DFT results

compound & space group & system & expt. & method & remark & result \\
\hline
SrIn$_{2}$I$_{4}$ & C2/m, No. 12 & - & - & DFT (PBEsol) & - & m$_{e}$* 0.37 mₑ \\
Sr$_{2}$Ni$_{3}$ (10-10) surface & P-3m1, No. 164 & 7.0 Å film & - & HSE03 & - & work function φ 2.8 eV \\
RbKMg2Bi2 & P4mm & neutral Rb vacancy, 24-atom cell & - & DFT (PBEsol) & - & theoretical max. energy gap near E$_{F}$ 0.521 eV; theoretical energy of the lowest unoccupied state relative to the highest occupied state 0.000 eV \\
Sc2Al3N5 & Imm2 & S substituting for N (next to 4 Al), 1 in 25 & - & DFT (PBEsol) & - & substitutional energy 1.6 eV \\
Nb3B2 & P4/mbm & (101) surface, 8.7 Å film & Nb3B2 (P4/mbm): work function 3.37 eV (298 K) & DFT (r2SCAN) & - & work function φ 3.7 eV \\
Sc2FeC2 & C2/m & (010) surface, 9.2 Å film & - & DFT (r2SCAN) & - & mean density of states in a window of roughly ±0.2 eV centred on E$_{F}$ 0.451 states/eV per atom; spin polarisation near the Fermi level 3.10 %; largest local spin magnetic moment μ$_{spin}$ 1.956 Bohr magnetons \\
In$_{2}$TeSe & P6$_{3}$mc, No. 186 & - & - & MACE-MPA-0+D3(BJ) (machine-learned potential) & - & lowest Γ-point phonon frequency excluding acoustic modes (imaginary reported as negative) 13.63 cm-1 \\
TaV$_{2}$Ni$_{6}$Zn$_{3}$ & Cmmm, No. 65 & - & - & DFT (r2SCAN) & - & mean nearest-neighbour (NN) distance of tantalum for a coordination number of 12 2.627 angstrom \\
Ta3IrRh2 & P4/mmm & neutral Ta vacancy (next to 8 Rh and 4 Ta), 24-atom cell & - & HSE12s & - & mean density of states in a window of roughly ±0.4 eV centred on E$_{F}$ 0.587 states/eV per atom \\
Y$_{3}$Cu$_{3}$Sb$_{4}$ & I-43d, No. 220 & Bi-on-Sb substitution, 1 in 16 & - & hybrid DFT (HSE06) & - & substitutional energy 0.5 eV \\
Sc$_{3}$Se & Pnma, No. 62 & neutral interstitial Sc, 32-atom cell, Se-rich & - & DFT (r2SCAN) & - & ΔE$_{f}$ 3.8 eV \\
β-NbPt$_{3}$ & - & - & - & DFT-LDA & - & mean density of states in a window of roughly ±0.4 eV centred on E$_{F}$ 0.529 states/eV per atom \\
Zr$_{2}$RhNi$_{6}$ (001) surface & C2/m, No. 12 & 6.0 Å film & - & DFT (r2SCAN) & - & mean nearest-neighbor separation 2.479 angstrom; slab thickness between the outermost nuclei 4.076 angstrom; minimum interatomic distance 2.314 angstrom \\
MoPt$_{9}$In$_{2}$ & P4/mmm, No. 123 & - & - & BEEF-vdW & - & mean density of states in a window of roughly ±0.4 eV centred on E$_{F}$ 0.634 states/eV per atom \\
In$_{6}$Se$_{7}$S & C2/m, No. 12 & close pair & - & r2SCAN+rVV10 & - & mean density of states in a window of roughly ±0.4 eV centred on E$_{F}$ 0.169 states/eV per atom \\
Sn$_{2}$GeS$_{2}$Se$_{4}$ & C2/m, No. 12 & - & - & r2SCAN+D3(BJ) & - & cell parameter a 13.76 angstrom; b 3.697 angstrom; cell length c 8.824 angstrom \\
Li$_{2}$RhO$_{2}$F & P-3m1, No. 164 & neutral F-site vacancy, 54-atom cell & - & GAM & - & theoretical max. energy gap near E$_{F}$ 1.346 eV; theoretical energy of the lowest unoccupied state relative to the highest occupied state 0.000 eV \\
Ta$_{4}$AlB$_{10}$ & P6/mmm, No. 191 & - & - & r2SCAN-L & - & mean density of states in a window of roughly ±0.4 eV centred on E$_{F}$ 0.262 states/eV per atom \\
Cu2WO4 & P-1 & - & Cu2WO4 (P1): band gap 1.97 eV (powder, diffuse reflectance) & hybrid DFT (HSE06) & - & theoretical max. energy gap near E$_{F}$ 2.651 eV; theoretical energy of the lowest unoccupied state relative to the highest occupied state 2.651 eV \\
chalcostibite copper antimony disulphide & - & Ga-on-Sb substitution, 1 in 8 & undoped CuSbS2 (Pnma): band gap 1.5 eV (approximate) & B3PW91 & - & theoretical max. energy gap near E$_{F}$ 1.931 eV; theoretical energy of the lowest unoccupied state relative to the highest occupied state 1.931 eV \\
Zr$_{6}$Co$_{4}$AgAu & I4/mmm, No. 139 & - & - & HSE12s & doubtful: the cells may be in different spin or electronic states, so their differences needn't come from the stated change & mean density of states in a window of roughly ±0.4 eV centred on E$_{F}$ 0.732 states/eV per atom \\
HfZr$_{2}$Ti$_{4}$N$_{7}$ & R3m, No. 160 & Pb-on-Ti substitution (site 1 of 4), 8.33% Pb & - & DFT (r2SCAN) & - & cell parameter a 3.171 angstrom; cell length c 53.62 angstrom; average nearest-neighbor distance at the 6-coordinate dopant site 2.487 angstrom; change in average atomic volume 4.620 % \\
LuSc$_{5}$Se$_{4}$S$_{4}$ & P-1, No. 2 & - & - & MACE-MPA-0 (machine-learned potential) & - & formation energy from the elements -1.9 eV per atom \\
Mg3Pd12Al & P4/mmm & neutral Pd vacancy (site 4 of 5), 32-atom cell, from the pure elements & - & r2SCAN-L & doubtful: it includes the strain energy of another functional's geometry & ΔE$_{f}$ 1.1 eV \\